crystal	symmetry	system	functional	remark	result	observed
ordered Ba0.5Ca0.5HfO3	No. 38	-	vdW-DF-cx	without LO-TO splitting	highest zone-center phonon frequency 798 cm⁻¹	-
MnTe	P63/mmc	at 4 GPa	GGA-PBE	-	net magnetic moment 0.00 μB per atom	-
Pt7NiGeSi7	No. 6	-2.4% uniaxial deformation along [010]	GGA-PBE	-	volume 15.1 Å³ per atom	-
SrHoFe2O5	No. 129	-	PBE+U	4f levels left out	computed gap between filled and empty bands at the mesh's k-points, which can be wider than the band gap (0 if under 0.1 eV) 0.93 eV	-
Ti2WSi2Ge4	No. 5	+1.6% uniaxial deformation along [010]	r²SCAN	-	volume 15.0 Å³ per atom	-
Hf3V2N5	Immm	-	SevenNet-l3i5 (machine-learned potential)	-	shear modulus (Hill average) 85.09 GPa; Young's modulus (Hill average) 229.1 GPa; Poisson's ratio (Hill average) 0.346; longitudinal speed of sound in a polycrystal 5.752 km/s; transverse speed of sound in a polycrystal 2.789 km/s; elastic Debye temperature 422.9 K	-
InAl2Sb3	No. 156	-	PET-OMAD-S (machine-learned potential)	-	volume 30.8 Å³ per atom	-
HfZrO4	R-3m	-	WC	-	computed band gap 3.47 eV	-
Ru2CoAg	No. 47	-	GGA-PBE	-	volume 14.2 Å³ per atom	-
ordered In0.6Ga0.4As	No. 119	under biaxial strain of -1% in the (100) plane	GFN1-xTB (tight binding)	-	energy relative to the unstrained cell 1.396 meV/atom; mean in-plane stress, positive in tension -0.870 GPa	-
ordered In0.4Ga0.4Al0.2N	No. 160	-	PET-OMat-S (machine-learned potential)	-	bulk modulus 145 GPa	-
Pd3Fe	No. 221	constrained to the Ni3Fe lattice	EAM (force field)	-	lowest optical phonon at the zone centre (negative if imaginary) 200.6 cm⁻¹	-
YAl3B2N6	No. 156	constrained to the InAl3B2N6 lattice	LDA	-	hole mass (harmonic mean over directions) 0.839 m_e	-
Li2TaNbO6	R-3	-	vdW-DF	-	lowest optical phonon at the zone centre (negative if imaginary) -139.2 cm⁻¹	-
anatase (titania)	-	under biaxial strain of -0.8% in the (100) plane	mBJ	-	mean electron effective mass 0.84 electron masses	unstrained TiO2 (anatase, I41/amd): electron mass 1 m_e (approximate)
2H-aluminum nitride	-	under biaxial strain of +1.6% in the (11-20) plane	MEAM (force field)	without LO-TO splitting	highest zone-center phonon frequency 789 cm⁻¹	AlN (F-43m): highest zone-centre phonon 646 cm⁻¹ (film, infrared spectroscopic ellipsometry)